We ran MS-PBEl on Sc2HfGa(110) (P4/mmm) (t_film = 4.5 Å) (remark: doubtful: it includes the strain energy of another functional's geometry) and found that its surface energy σ is 1.25 J/m^2.

When a (100) film of HfGeTe (about 10 Å thick, with Sn for the outermost Ge) is calculated with vdW-DF3-opt2 (remark: doubtful), the density of states within about 0.2 eV of the Fermi energy is 0.308 states/eV per atom.

We ran DFT-HSE06 on YWC2(110) (Pnma) (t_film = 4.3 Å) and found that its electron work function is 3.64 eV.

When β-cristobalite-type GeO2(110) (I-42d) (t_film = 5.4 Å) is calculated with DFT-PBEsol, the theoretical VBM–CBM gap is 2.27 eV. When bulk GeO2 (rutile, P42/mnm) is measured, the band gap is 4.68 eV (10 K, optical absorption).

When the (100) surface of TiMo6 (Fmmm) (7.8 Å film) is calculated with N12, the electron work function is 3.57 eV.

When Nb3WMo6 (P21/m) is calculated with DFT-PBEsol, the bulk modulus K is 255 GPa.

When Cu2CdSiTe3S (Pc) is calculated with DFT-PBEsol, the excess enthalpy over a mechanical mixture of Pmn21 Cu2CdSiS4 and Pmn21 Cu2CdSiTe4 is 22.34 meV per atom.

When a free-standing 2D crystal of Sb2SeTe2 (P2/m) (2-layer-thick film) is calculated with HSE06+D3, the IP is 5.17 eV.